| Formula | Space group | System | Theory | Remark | Result | experiment |
|---|---|---|---|---|---|---|
| marcasite iron ditelluride | Pnnm, No. 58 | - | rev-vdW-DF2 | - | cell parameter a 5.244 angstrom; b lattice parameter 6.236 angstrom; c-axis lattice parameter 3.868 angstrom; crystal density 8.166 g/cm3; mean nearest-neighbor separation 2.545 angstrom; shortest interatomic distance involving Fe 2.545 angstrom | a = 5.29, b = 6.27, c = 3.86 Å (on the paper's own axes), density = 8.094 g/cm³ (300 K) |
| Mo2TiS6 | - | nanosheet | PBEsol | - | cell parameter a 3.185 angstrom; b lattice parameter 16.76 angstrom; mean nearest-neighbor separation 2.381 angstrom; separation of the outermost nuclei along the surface normal 3.358 angstrom | - |
| Cs2LiAsI6 | P4/mmm | +3% biaxial strain in the (001) plane | PBEsol | - | cell parameter a 5.875 angstrom; c-axis lattice parameter 11.68 angstrom; crystal density 4.567 g/cm3; mean nearest-neighbor separation 3.085 angstrom; shortest bond length from Li to its first coordination sphere 2.937 angstrom; maximum distance from Li to its first-shell neighbors 3.053 angstrom | - |
| NbCoMgO4 | P4122, No. 91 | - | PBE+U | - | cell parameter a 6.130 angstrom; c-axis lattice parameter 8.669 angstrom | - |
| tetragonal BaFe2As2 | I4/mmm | - | PBE | doubtful | cell parameter a 3.964 angstrom; c-axis lattice parameter 12.58 angstrom; crystal density 6.701 g/cm3; mean nearest-neighbor separation 2.538 angstrom | a = 3.963, c = 13.022 Å (powder XRD) |
| gallium antimonide (GaSb) | - | - | PBE | - | cell parameter a 6.211 angstrom; crystal density 5.308 g/cm3; mean nearest-neighbor separation 2.690 angstrom | a = 6.096 Å (300 K), density = 5.6137 g/cm³ (single crystal, 298 K) |
| VNbTa2C3 | R3m, No. 160 | - | PBEsol | - | cell parameter a 3.079 angstrom; c-axis lattice parameter 29.63 angstrom; crystal density 11.09 g/cm3; mean nearest-neighbor separation 2.141 angstrom; shortest bond length from V to its first coordination sphere 2.028 angstrom; maximum distance from V to its first-shell neighbors 2.028 angstrom | - |
| Li4MgZnSiGeO8 | Pm | at 6 GPa | PBEsol | - | cell parameter a 4.854 angstrom; b lattice parameter 6.117 angstrom; c-axis lattice parameter 5.308 angstrom; crystal density 3.647 g/cm3; mean nearest-neighbor separation 1.773 angstrom; shortest bond length from Ge to its first coordination sphere 1.748 angstrom | - |
| Sn2Zn3MgSi2N8 | C2, No. 5 | uniaxial [100] strain of +2.4% | PBE | - | cell parameter a 6.760 angstrom; b lattice parameter 8.825 angstrom; c-axis lattice parameter 6.613 angstrom; crystal density 5.270 g/cm3; mean nearest-neighbor separation 1.888 angstrom; shortest bond length from Sn to its first coordination sphere 2.077 angstrom | - |
| HgCdBr2I2 | P-4m2, No. 115 | uniaxial [110] strain of -1% | PBE+D3(BJ) | - | cell parameter a 4.307 angstrom; c-axis lattice parameter 11.86 angstrom; crystal density 5.484 g/cm3; mean nearest-neighbor separation 2.741 angstrom; shortest bond length from Cd to its first coordination sphere 2.803 angstrom; maximum distance from Cd to its first-shell neighbors 2.803 angstrom | - |
| β-tungsten monoboride | - | uniaxial [001] strain of -0.75% | r2SCAN | - | cell parameter a 3.169 angstrom; b lattice parameter 8.487 angstrom; c-axis lattice parameter 3.077 angstrom; crystal density 15.62 g/cm3; mean nearest-neighbor separation 2.087 angstrom; shortest bond length from B to its first coordination sphere 1.855 angstrom | WB (oC8, Cmcm): a = 3.19 Å (on the paper's own axes); unstrained WB (β, Cmcm): density = 16 g/cm³ |
| HgCdSSe | R3m, No. 160 | (0001) plane strained biaxially by -4.5% | PBEsol | - | cell parameter a 4.047 angstrom; c-axis lattice parameter 21.60 angstrom; crystal density 6.896 g/cm3; mean nearest-neighbor separation 2.528 angstrom; shortest bond length from Hg to its first coordination sphere 2.534 angstrom; maximum distance from Hg to its first-shell neighbors 2.614 angstrom | - |